Ti6Al2C (Fm-3m); DFT-PBEsol; volume: 15 Å³/atom
Zn₅MgS₄Se₂ (P3m1), -2% biaxial strain in the (0001) plane; DFT-r2SCAN; energy relative to the unstrained cell: 7.628 meV/atom; mean in-plane stress, positive in tension: -2.975 GPa
Pt5Cu (Amm2); DFT (LDA); density of states within about 0.4 eV of the Fermi level: 1.372 states/eV per atom
fluorite-type Al₂Pt (Fm3̄m), +1.2% uniaxial strain along [111]; DFT-HSE06 (remark: without LO-TO splitting); highest zone-center phonon frequency: 294 cm-1
Ga₂Cu₂YLa (P3̄m1); PET-MAD-S 1.6 (machine-learned potential); volume: 21 Å³/atom
beta-GaS (P6₃/mmc); HSE06+D3; computed band gap: 2.5 eV; vs lab value: band gap 2.5 eV
MgSe (P42/mnm), at 1.5 GPa; DFT-PBEsol; computed smallest direct gap: 2.595 eV; vs lab value: MgSe (zincblende, F-43m) at ambient pressure: band gap 4.0 eV
Pb₂AcKSe₄ (I4/mmm); DFT-PBEsol; hole mass (harmonic mean over directions): 0.165 m_e; shear modulus (Hill average): 23.81 GPa; Young's modulus (Hill average): 61.13 GPa; elastic constant C11: 120.7 GPa; elastic constant C12: 13.49 GPa
HfSn3Zr4N2 (Fmmm); DFT-PBEsol; lowest optical phonon at the zone centre (negative if imaginary): -44.44 cm⁻¹
IrB (P63/mmc); DFT-r2SCAN; resistivity from phonons at 300 K (in the basal plane): 8.368 μΩ cm; resistivity from phonons at 300 K (along c): 6.425 μΩ cm; electron-phonon coupling constant λ: 0.180; electrons' mean free path at 300 K: 32.55 nm
IrV (Pm3̄m); DFT-HSE06; formation energy: -0.5 eV/atom
Ni₂W (Immm), -2% biaxial strain in the (001) plane; DFT-PBEsol; density of states within about 0.2 eV of the Fermi level: 0.586 states/eV per atom; mean Fermi velocity: 4.132 10⁵ m/s; energy relative to the unstrained cell: 15.88 meV/atom; mean in-plane stress, positive in tension: -10.73 GPa
Nb₂HfSc₃P₆ (C2/m); DFT-HSE06; computed band gap: 0.0 eV
Mo₆NbTa (P4/mmm); DFT-HSE06; formation energy: -0.1 eV/atom
PtSnS₂Se₂ (C2/m); PET-MAD-S 1.6+D3(BJ) (machine-learned potential); formation energy: -0.5 eV/atom
PbLi₂I₄ (C2/m); DFT-PBEsol; computed band gap: 2.4 eV
HfPtNiZn (F-43m), +2% biaxial strain in the (111) plane, other dimensions held; PET-OMat-S (machine-learned potential); lowest optical phonon at the zone centre (negative if imaginary): 76.01 cm⁻¹
Ba2In3Si (Amm2); DFT-PBEsol; density of states within about 0.4 eV of the Fermi level: 0.643 states/eV per atom; highest zone-centre vibration of the computed cell: 245.9 cm⁻¹
AlBAs2 (P-4m2), +1.6% uniaxial strain along [001]; DFT-HSE06; computed smallest direct gap: 1.511 eV
MgCd₂SeTe₂ (Cm); DFT-HSE06; computed band gap: 1.9 eV
Al₂InScO₆ (P3̄m1); LDA (VWN); mean electron effective mass: 0.44 m_e
beta-PtO₂, -4.5% uniaxial strain along [001]; PET-OMAD-S+D3(BJ) (machine-learned potential); volume: 10 Å³/atom
Al₄CdN₄Te (R3m); optB86b-vdW; density of states within about 0.2 eV of the Fermi level: 0.138 states/eV per atom
ScLaO₃ (P6̄m2); r2SCAN+D3(BJ); volume: 19 Å³/atom; vs lab value: ScLaO3 (Pnma): volume 13.31 Å³/atom (diffraction)
AlInCu₂S₄ (I4̄2m); PET-OMAD-S (machine-learned potential); shear modulus (Hill average): 27.49 GPa; Young's modulus (Hill average): 74.00 GPa; elastic constant C11: 103.1 GPa; elastic constant C12: 71.85 GPa; elastic constant C13: 68.72 GPa; elastic constant C33: 97.70 GPa
Ga₃InAs₂Sb₂ (Amm2), at 6 GPa; PET-OMAD-S (machine-learned potential); volume: 25 Å³/atom
Bi₂Ba₅OTe (P4/mmm); DFT-r2SCAN; volume: 40 Å³/atom
ScSO (Cm); optB88-vdW; volume: 16 Å³/atom
W₂SrBa₂O₉ (R3̄m); DFT-r2SCAN; volume: 14 Å³/atom
GaCu₂BTe₄ (I4̄), -0.5% uniaxial strain along [100]; B3PW91; computed smallest direct gap: 2.112 eV
MgSr₅S₆ (C2/m), -1.2% uniaxial strain along [010]; GLLB-SC; computed smallest direct gap: 5.362 eV
NiEuGe₃ (I4mm); N12; volume: 18 Å³/atom